First-principles data

cristobalite-type boron phosphate was studied in MACE-MPA-0+D3(BJ) (machine-learned potential), where its mean atomic volume equals 10.6 Å³ per atom. As measured, it has a volume of 10.38 Å³/atom (diffraction). ordered Sc0.5In0.5N (P-4m2, no. 115) was studied in PET-MAD-S 1.6 (machine-learned potential), where its mean atomic volume equals 15.1 Å³ per atom.